tetragonal zirconia, +1.5% biaxial strain in the (110) plane | B3LYP | calculated bandgap energy: 5.95 eV [observed: unstrained ZrO2 (tetragonal, P42/nmc): band gap 5.8 eV]
Cs₂Cu₂Cl₃Br₃ (Cm, No. 8) | DFT-LDA (remark: doubtful) | max. atomic spin moment m_s: 0.000 μB
IrRhPd₂ (C2/m, No. 12) | MACE-MPA-0 (machine-learned potential) | compression modulus: 238 GPa
Ba₂HfZrSe₆ (P3̄m1, No. 164) | GGA-PBEsol | volume per atom: 27.3 Å3/atom
Ti5Nb (Pmmm), -1.2% biaxial strain in the (010) plane | optB88-vdW | volume per atom: 17.3 Å3/atom
KBiZr₂O₆ (Pmm2, No. 25) | GGA-PBE | lattice parameter along the a axis: 4.144 Å | lattice parameter b: 8.415 Å | c lattice constant: 4.252 Å | ρ: 5.897 g/cm3 | average distance from each atom to its closest neighbor: 2.157 Å | shortest Zr–neighbor distance in the first coordination shell: 1.983 Å
La3Ga2Al2Cl (Cm), -0.8% uniaxial strain along [010] | GGA-PBEsol | calculated bandgap energy: 0.00 eV
Si2N2O (Cmc21), +1.2% biaxial strain in the (010) plane | GW (G0W0 from PBE) | calculated minimum direct energy gap: 6.864 eV
LaN3O6 (R3m), -1.2% biaxial strain in the (0001) plane | GGA-PBEsol | direction-averaged hole mass m_h (harmonic mean): 2.562 mₑ | ΔE vs. the undeformed cell: 1.081 meV/atom | mean in-plane stress σ_∥ (positive = tensile): -1.095 GPa
InGaScAlO₆ (Cm, No. 8) | MACE-MPA-0 (machine-learned potential) | volume per atom: 12.2 Å3/atom
Ta3VSe10 (Amm2), at 1.5 GPa | revPBE | calculated minimum direct energy gap: 0.207 eV
Hg₄SSeTe₂ (P3m1, No. 156) | GGA-PBEsol | E_form: -0.17 eV per atom
tungsten trioxide (WO₃) (P4̄2₁m, No. 113) | PET-OMat-S (machine-learned potential) | volume per atom: 14.3 Å3/atom [observed: WO3 (P21/c): volume 13.22 Å³/atom (diffraction)]
Ge₂SSe (Pmn2₁, No. 31), -1% biaxial strain in the (010) plane | GLLB-SC | m_e*: 0.30 mₑ
molybdenum disulfide (MoS₂), 2D sheet, on the lattice of MoSe2 | r²SCAN | calculated minimum direct energy gap: 1.349 eV
InGa₃Se₄ (Cm, No. 8), -1.6% biaxial strain in the (100) plane | r2SCAN+D3(BJ) | volume per atom: 25.2 Å3/atom